DFT results

tetragonal Ag<sub>2</sub>InBS<sub>4</sub> [I-4, No. 82], +3% (001) biaxial strain by PET-OMat-S (machine-learned potential) => V/N 20.9 Å³/atom
Hf2FeZn3 [R-3m] by MACE-MPA-0 (machine-learned potential) => V/N 15.6 Å³/atom
SrNi2Al3 [P6/mmm] by r2SCAN meta-GGA => V/N 17.1 Å³/atom
monoclinic Lu<sub>2</sub>CuAl<sub>3</sub> [Cm, No. 8] by r2SCAN+SOC => V/N 19.0 Å³/atom
orthorhombic TiTaCo<sub>2</sub>Si<sub>2</sub> [Amm2, No. 38], -2.4% (010) biaxial strain by r2SCAN meta-GGA => V/N 12.8 Å³/atom
ZrSi2 [Cmcm], -3% biaxial strain in the (001) plane by HISS => V/N 15.7 Å³/atom; vs observed: unstrained ZrSi2 (Cmcm): volume 16.79 Å³/atom (diffraction)
LaY2NC2 [P-3m1] by DFT-LDA => V/N 16.1 Å³/atom
GaAlN2 [P-4m2] by DFT (PBEsol) => V/N 10.9 Å³/atom
trigonal SnNbAsO<sub>6</sub> [P312, No. 149] by HSE06 hybrid DFT => V/N 11.7 Å³/atom
orthorhombic Ga<sub>3</sub>AlN<sub>4</sub> [Amm2, No. 38] by DFT (PBEsol) => V/N 11.2 Å³/atom
monoclinic Cu<sub>2</sub>GeS<sub>3</sub> by r2SCAN+D3(BJ) => V/N 18.0 Å³/atom
Rb4TeHI [I4mm] by r2SCAN meta-GGA => V/N 41.2 Å³/atom
tetragonal LuSc<sub>2</sub>InN<sub>4</sub> [I4/mmm, No. 139] by r2SCAN meta-GGA => V/N 12.3 Å³/atom
orthorhombic Cs<sub>2</sub>Pb<sub>2</sub>I<sub>5</sub>Br [Amm2, No. 38] by r2SCAN+SOC => V/N 47.6 Å³/atom
orthorhombic CuSiS<sub>3</sub> [Pmma, No. 51] by rVV10 => V/N 21.0 Å³/atom
hexagonal GaBNAs [P-6m2, No. 187], -1% (0001) biaxial strain by r2SCAN+D3(BJ) => V/N 15.8 Å³/atom
rutile GeO<sub>2</sub> [P4<sub>2</sub>/mnm, No. 136] by DFT-LDA => V/N 9.4 Å³/atom; vs observed: volume 9.22 Å³/atom (diffraction)
tetragonal CsNaPdH<sub>2</sub> [I4mm, No. 107], -1.5% (001) biaxial strain by r2SCAN meta-GGA => V/N 21.9 Å³/atom
α-ZrNCl [Pmmn] by r2SCAN+rVV10 => V/N 19.7 Å³/atom; vs observed: ZrNCl (R-3m): volume 17.29 Å³/atom (diffraction)
monoclinic In<sub>2</sub>AlGaNAs<sub>3</sub> [Cm, No. 8] by DFT (PBEsol) => V/N 21.5 Å³/atom
wolframite-type ScTaO4 [P2/c], +0.75% biaxial strain in the (010) plane by HSE06 hybrid DFT => V/N 11.7 Å³/atom
orthorhombic MgMoO<sub>4</sub> [Cmcm, No. 63] by optPBE-vdW => V/N 13.4 Å³/atom; vs observed: MgMoO4 (C2/m): volume 13.23 Å³/atom (293 K, diffraction)
tetragonal GaGe<sub>2</sub>Sb [I-42d, No. 122], under 4.5 GPa pressure by DFT (PBEsol) => V/N 24.2 Å³/atom
orthorhombic BaCa<sub>2</sub>Zn<sub>2</sub> [Cmmm, No. 65] by HISS => V/N 35.1 Å³/atom